Computed values

When CsBe4As3 (#123) (uniaxial strain ε = -1.5% along [001]) is calculated with PET-MAD-S 1.6 (machine-learned potential), the mean atomic volume is 18.5 Å3/atom.
We ran optB86b-vdW on Ti3Si (#225) and found that its mean atomic volume is 15.3 Å3/atom.
We ran HSE06 on CsOsF6 (cesium hexafluoroosmate(V)) (#166) and found that its mean atomic volume is 19.5 Å3/atom.
We ran r²SCAN on Rh3Pb2S2 (#166) ((0001) biaxial strain, ε = -0.8%) and found that its mean atomic volume is 18.8 Å3/atom.
We ran r²SCAN on Sc4In3N7 (#139) (I4/mmm-type order, 19% pairs of dissimilar atoms) and found that its mean atomic volume is 12.0 Å3/atom.
We ran r²SCAN on NbTa5Mo6 (#71) and found that its mean atomic volume is 16.6 Å3/atom.
We ran r²SCAN on Pt2CoNiAl6 (Pm) (+3% biaxial strain in the (001) plane) and found that its mean atomic volume is 15.3 Å3/atom.
We ran r²SCAN on ordered Mo0.5W0.5Ir3Ge4 (#146) and found that its mean atomic volume is 15.5 Å3/atom.
We ran r²SCAN on TaPt2S4Te2 (#12) ((001) biaxial strain, ε = +4.5%) and found that its mean atomic volume is 24.9 Å3/atom.
We ran PET-OMat-S (machine-learned potential) on TiIrCo4 (#216) (uniaxial strain ε = +2.4% along [001]) and found that its mean atomic volume is 12.3 Å3/atom.
When InAlO3 (#161) is calculated with SCAN, the mean atomic volume is 10.1 Å3/atom.
We ran PBEsol on ordered In0.6Ga0.4As0.4Sb0.6 (#160) and found that its mean atomic volume is 29.8 Å3/atom.
We ran vdW-DF3-opt2 on CdO (Fm-3m) (+2% biaxial strain in the (001) plane) and found that its mean atomic volume is 13.6 Å3/atom. When unstrained CdO (Fm-3m) is measured, the volume is 12.95 Å³/atom (diffraction).
We ran PBEsol on TaV3Au8 (Immm) (remark: doubtful) and found that its mean atomic volume is 16.2 Å3/atom.
We ran r²SCAN on Ca5Ga2P4 (#64) and found that its mean atomic volume is 27.2 Å3/atom.
We ran r²SCAN on Fe3Sn4 (C2/m) and found that its mean atomic volume is 19.0 Å3/atom.